| formula | symmetry | case | method | mean atomic volume [Å³/atom] | experiment |
|---|---|---|---|---|---|
| Ca3MgCu2 | P4/mmm, No. 123 | biaxially strained by -0.5% in the (100) plane | DFT-HSE06 | 26.2 | - |
| Na2SrPbBr6 | R3, No. 146 | - | MACE-MPA-0 (machine-learned potential) | 35.0 | - |
| pyrite-type platinum pernitride | - | -0.75% uniaxial deformation along [001] | DFT-PBEsol | 9.2 | - |
| Mg4SnSe2Te3 | R3m, No. 160 | - | HISS | 25.0 | - |
| CaSnS3 | R-3c, No. 167 | - | DFT-r2SCAN | 23.1 | - |
| ZnHgSe2 | Cm, No. 8 | +1% uniaxial deformation along [001] | Stillinger-Weber (force field) | 25.4 | - |
| FeMo5Ge2 | P-4m2 | - | DFT-PBEsol | 14.3 | - |
| Ti3Co2Cu | P4/mmm, No. 123 | biaxially strained by -3% in the (001) plane | EAM (force field) | 14.3 | - |
| Ba2InPO6 | Fm-3m, No. 225 | biaxially strained by +2.25% in the (001) plane | DFT (LDA) | 12.4 | - |
| AgGa2AsSe2 | I-4m2, No. 119 | - | PET-OMat-S (machine-learned potential) | 25.2 | - |
| BaPtSn | P-6m2 | - | rev-vdW-DF2 | 29.3 | - |
| Hg2Mg2STe2Se | Amm2 | - | DFT-r2SCAN | 30.1 | - |
| Sc3Au2Sn3 | P-62m, No. 189 | - | GAM | 21.9 | - |
| BaMg6Al2 | P4/mmm, No. 123 | - | SCAN | 25.1 | - |
| ScClI2 | Cm, No. 8 | - | vdW-DF3-opt2 | 40.5 | - |
| MgZnCd2Te4 | Cm, No. 8 | - | revPBE0 | 33.9 | - |
| GeAs2Te4 | R-3m, No. 166 | -3.6% uniaxial deformation along [1-100] | r2SCAN+rVV10 | 27.4 | - |
| anatase (titanium dioxide) | - | biaxially strained by -0.8% in the (001) plane | PET-OMat-S (machine-learned potential) | 11.7 | unstrained TiO2 (I41/amd): volume = 11.17 Å³/atom (diffraction) |
| LiCaZnF6 | P312 | - | vdW-DF-cx | 12.4 | - |
| beta-NiMn | - | - | MEAM (force field) | 11.7 | volume = 13.23 Å³/atom (diffraction) |
| Ga3Al2P4Sb | R3m, No. 160 | - | r2SCAN+rVV10 | 21.8 | - |
| AgBGeO4 | I-4, No. 82 | - | DFT-PBEsol | 11.8 | - |
| LiMgPtP | F-43m | - | rev-vdW-DF2 | 14.4 | - |
| MnCo2Sn3 | Cmmm, No. 65 | biaxially strained by +1% in the (100) plane | DFT-r2SCAN | 18.0 | - |
| NaAg3ZrSe4 | P-43m | -2% biaxial strain in the (111) plane | DFT-PBEsol | 26.5 | - |
| Ca4Pd | Pm-3m | - | HISS | 38.3 | - |
| Cu2Sn | Fm-3m, No. 225 | - | r2SCAN-L | 18.3 | - |
| Sn2SiGeO8 | I-4m2, No. 119 | - | DFT-r2SCAN | 11.0 | - |
| Ga3AlAs2Sb2 | Pmm2 | - | rev-vdW-DF2 | 26.9 | - |
| TiPdGe | P-62m, No. 189 | +0.5% uniaxial deformation along [11-20] | PET-OMat-S (machine-learned potential) | 15.9 | unstrained TiPdGe (P-62m): volume = 15.52 Å³/atom (293 K, diffraction) |
| Cd2SPo | I-42d | - | DFT-HSE06 | 31.3 | - |
| BaPd2Ag4 | I4/mmm, No. 139 | - | DFT-r2SCAN | 20.0 | - |